## TaW2CN2 [P-6m2]
PBEsol results
density of states within about 0.2 eV of the Fermi level: 0.299 states/eV per atom
shear modulus (Hill average): 252.0 GPa
Young's modulus (Hill average): 623.1 GPa
elastic constant C11: 717.3 GPa
elastic constant C12: 211.0 GPa
elastic constant C13: 205.9 GPa

## 2H-germanium, 2H diamond input geometry
PET-OMAD-S (machine-learned potential) results
bulk modulus: 60 GPa
expt.: Ge (Fd-3m): bulk modulus = 77.2 GPa

## AlGaBAs₃ [P3m1, #156]
HSE03 results
theoretical smallest direct gap: 0.787 eV

## fcc metallic silver
PBEsol results
phonon-limited resistivity at 300 K: 1.6 μΩ cm
expt.: resistivity = 1.587 μΩ cm (polycrystal, 293 K, handbook value)

## antiperovskite InSc₃N [Pm-3m, #221]
PBEsol results
Poisson's ratio (Hill average): 0.193
longitudinal speed of sound in a polycrystal: 6.788 km/s
transverse speed of sound in a polycrystal: 4.188 km/s
elastic Debye temperature: 532.2 K

## ilmenite CdSnO3 [R-3]
PET-OMat-S (machine-learned potential) results
mean lattice thermal conductivity at 300 K: 5.705 W/(m K)
lattice thermal conductivity across the c axis at 300 K: 6.178 W/(m K)
lattice thermal conductivity along the c axis at 300 K: 4.759 W/(m K)
mean lattice thermal conductivity at 300 K with a single isotope of each element: 5.777 W/(m K)

## TaZr₂C₃ [P-3m1, #164]
rev-vdW-DF2 results
formation energy: -0.96 eV/atom

## MgZnO2 [P-6m2], +1% biaxial strain in the (0001) plane
PET-MAD-S 1.6 (machine-learned potential) results
energy relative to the unstrained cell: 1.699 meV/atom
mean in-plane stress, positive in tension: 2.387 GPa

## NiW₃ [Pm-3m, #221]
PBEsol results
density of states within about 0.2 eV of the Fermi level: 0.766 states/eV per atom
mean Fermi velocity: 5.461 10⁵ m/s
shear modulus (Hill average): 91.47 GPa
Young's modulus (Hill average): 248.7 GPa
elastic constant C11: 345.1 GPa
elastic constant C12: 270.0 GPa

## NaN3 [R-3m]
PBEsol results
hole mass (harmonic mean over directions): 2.232 m_e
elastic constant C11: 34.58 GPa
elastic constant C12: 12.62 GPa
elastic constant C13: 20.32 GPa
elastic constant C33: 94.34 GPa

## CdTi [P4/nmm, #129]
vdW-DF-C09 results
volume: 18.2 Å³/atom
expt.: volume = 18.88 Å³/atom (diffraction)

## LiPN2 [I-42d], -1% uniaxial strain along [100]
PBEsol results
shear modulus (Hill average): 99.82 GPa
Young's modulus (Hill average): 242.4 GPa
energy relative to the unstrained cell: 0.558 meV/atom
uniaxial stress, positive in tension: -1.871 GPa
Poisson's ratio (Hill average): 0.214

## SnRu₂Lu [Fm-3m, #225]
AM05 results
remark: doubtful: it includes the strain energy of another functional's geometry
formation energy: -0.39 eV/atom

## cubic lutetium dihydride, under an applied pressure of 2 GPa
PBEsol results
electron-phonon coupling constant λ: 0.267
electrons' mean free path at 300 K: 12.05 nm

## rock-salt hafnium(III) nitride
PBEsol results
density of states within about 0.2 eV of the Fermi level: 0.303 states/eV per atom
mean Fermi velocity: 10.95 10⁵ m/s
Drude plasma energy (mean over directions): 9.312 eV
resistivity times mean free path, ρλ (mean over directions): 6.504 10⁻¹⁶ Ω m²
expt.: HfN (Fm-3m): plasma energy = 8.09 eV (film, 295 K, Drude-Lorentz fit to published optical spectra)

## ordered Cd₀.₅Mg₀.₅Se [R3m, #160]
PBEsol results
remark: without LO-TO splitting
highest zone-center phonon frequency: 278 cm-1

## AlB₃N₄ [P-4m2, #115], ε_biax = -2.25% in the (100) plane, all other strains zero
PBEsol results
mean distance to the nearest neighbour: 1.594 Å
shortest distance from Al to its first shell of neighbours: 1.789 Å
longest distance from Al to its first shell of neighbours: 1.799 Å

## epsilon-tantalum(III) nitride [P-62m, #189], +1.5% shear, axes [11-20] and [1-100]
PBEsol results
electron-phonon coupling constant λ: 0.114
electrons' mean free path at 300 K: 33.34 nm

## CsAu3Se2 [P-3m1]
PET-OMAD-S (machine-learned potential) results
remark: doubtful: it relaxed to a cell whose proportions differ from the given one's by over 8%
volume: 29.9 Å³/atom
expt.: volume = 29.64 Å³/atom (diffraction)

## β-cristobalite silicon(IV) oxide [I-42d, #122], (001)-plane biaxial strain: -1%
rSCAN results
hole mass (harmonic mean over directions): 3.747 m_e
energy relative to the unstrained cell: 1.005 meV/atom
mean in-plane stress, positive in tension: -0.435 GPa

## PtWSi [F-43m, #216]
PET-OMat-S (machine-learned potential) results
elastic constant C11: 153.3 GPa
elastic constant C12: 207.5 GPa
elastic constant C44: -48.31 GPa

## ordered Ti₀.₅Hf₀.₅C [I4₁/amd, #141]
r²SCAN results
bulk modulus: 249 GPa

## rock-salt strontium monoxide, under an applied pressure of 12 GPa
HSE06@PBE results
theoretical smallest direct gap: 4.950 eV
expt.: SrO (NaCl structure, Fm-3m) at ambient pressure: smallest direct gap = 5.79 eV (2 K, at X)

## sphalerite zinc monoselenide
PW91 results
formation energy: -0.73 eV/atom
expt.: formation enthalpy = -163 kJ/mol (298 K)

## Al₃Pt₂ [P-3m1, #164]
PBEsol results
density of states within about 0.2 eV of the Fermi level: 0.174 states/eV per atom
shear modulus (Hill average): 80.63 GPa
Young's modulus (Hill average): 208.3 GPa
elastic constant C11: 264.2 GPa
elastic constant C12: 116.3 GPa
elastic constant C13: 106.9 GPa

## face-centered cubic iridium, +4.5% shear, axes [001] and [110]
GFN1-xTB (tight binding) results
energy relative to the unstrained cell: 13.35 meV/atom
shear stress: 5.681 GPa

## WMoC [R3m]
r²SCAN results
resistivity from phonons at 300 K (in the basal plane): 11.90 μΩ cm
resistivity from phonons at 300 K (along c): 18.20 μΩ cm
electron-phonon coupling constant λ: 0.489
electrons' mean free path at 300 K: 6.554 nm

## TaNb₂CN₂ [P3m1, #156]
PET-MAD-S 1.6 (machine-learned potential) results
bulk modulus: 263 GPa

## TiNbC2 [P-3m1]
MACE-MPA-0 (machine-learned potential) results
elastic constant C44: 107.5 GPa
Poisson's ratio (Hill average): 0.305
longitudinal speed of sound in a polycrystal: 8.259 km/s
transverse speed of sound in a polycrystal: 4.373 km/s
elastic Debye temperature: 648.7 K

## ordered Mg₀.₇₅Zn₀.₂₅O [P4/mmm, #123], (001)-plane biaxial strain: -2.4%
PET-MAD-S 1.6 (machine-learned potential) results
energy relative to the unstrained cell: 12.31 meV/atom
mean in-plane stress, positive in tension: -9.260 GPa

## platinum [Fm-3m, #225], (001)-plane biaxial strain: +1.2%
EAM (force field) results
energy relative to the unstrained cell: 2.990 meV/atom
mean in-plane stress, positive in tension: 2.591 GPa

## Ru₄YLaSi₄ [Cmmm, #65]
LAK results
remark: doubtful: it includes the strain energy of another functional's geometry
energy of mixing from LaRu2Si2 and YRu2Si2 in the I4/mmm structure: 10.38 meV/atom